First-principles data

When tetragonal InGaAsSb (space group P4mm) is calculated with DFT-PBEsol, the cell volume per atom is 25.2 Å³ per atom.
We ran DFT-HSE06 on cubic AlAu3 (space group Pm-3m) and found that its cell volume per atom is 16.8 Å³ per atom.
We ran AM05+SOC on cubic Ta3Ru (space group Fm-3m) and found that its cell volume per atom is 16.3 Å³ per atom.
We ran DFT-r2SCAN on triclinic Sr3CaN4H2 (space group P1) and found that its cell volume per atom is 17.1 Å³ per atom.
When tetragonal Sr4Sb2O (space group I4mm) is calculated with DFT-r2SCAN, the cell volume per atom is 30.7 Å³ per atom.
When monoclinic VW2CN2 (space group C2) (at a pressure of 5 GPa) is calculated with PET-OMat-S (machine-learned potential), the cell volume per atom is 9.8 Å³ per atom.
When CuAl2-type Zr2Ni is calculated with DFT-HSE06, the cell volume per atom is 18.3 Å³ per atom. In the lab, it shows a volume of 18.32 Å³/atom (diffraction).
We ran r2SCAN+SOC on orthorhombic TaMoN2 (space group Pmm2) and found that its cell volume per atom is 10.4 Å³ per atom.
When trigonal In2AlN2Sb (space group P3m1) is calculated with AM05, the cell volume per atom is 19.0 Å³ per atom.
We ran SevenNet-l3i5 (machine-learned potential) on monoclinic Hf2NbVN2 (space group Pm) and found that its cell volume per atom is 13.8 Å³ per atom.
We ran rVV10 on tetragonal TaNb3Se2 (space group P4mm) and found that its cell volume per atom is 19.8 Å³ per atom.
When Y2O2Se (space group P-3m1) (-1% uniaxial strain along [11-20]) is calculated with PET-OMAD-S (machine-learned potential), the cell volume per atom is 16.8 Å³ per atom.